DFT results

DFT-HSE06 run on Be3AlN3 (P-31m) finished: formation energy = -1.09 eV per atom
DFT-r2SCAN run on SrCdOS (P63mc) finished: formation energy = -1.91 eV per atom
DFT-r2SCAN run on MgLa2O4 (Pbcm) finished: formation energy = -3.42 eV per atom
DFT-r2SCAN run on Ga3Zn7Cs4Sb13 (R3c) finished: formation energy = -0.33 eV per atom
DFT-r2SCAN run on MnNi6Cu (Fm-3m) finished: formation energy = -0.04 eV per atom
r2SCAN+D4 run on Y3N2F2 (R-3m) finished: formation energy = -2.85 eV per atom
DFT-r2SCAN run on potassium triselenide (K2Se3) (Cmce) finished: formation energy = -0.86 eV per atom
DFT-r2SCAN run on BiThLaTe (P4/nmm) finished: formation energy = -1.16 eV per atom
DFT-r2SCAN run on Pd3Cu3Sn2 (P-6m2) finished: formation energy = -0.24 eV per atom
DFT-r2SCAN run on ScZr2N3 (Immm) finished: formation energy = -2.06 eV per atom
DFT-r2SCAN run on Mo6HgS8 Chevrel phase finished: formation energy = -0.74 eV per atom
DFT-r2SCAN run on Li2MgAl (F-43m) finished: formation energy = -0.12 eV per atom
r2SCAN+rVV10 run on Mo2LiNaO2Br2F8 (P-1) finished: formation energy = -2.44 eV per atom
DFT-r2SCAN run on AlNb6Ta (Pmm2) finished: formation energy = -0.11 eV per atom
DFT-r2SCAN run on Pd2NiFe (P4/mmm) finished: formation energy = -0.11 eV per atom
DFT-r2SCAN run on tetragonal yttrium oxyfluoride (P4/nmm) finished: formation energy = -4.19 eV per atom; vs experiment: YOF (R-3m): formation enthalpy -1235 kJ/mol (powder, 298 K, oxide melt drop solution calorimetry)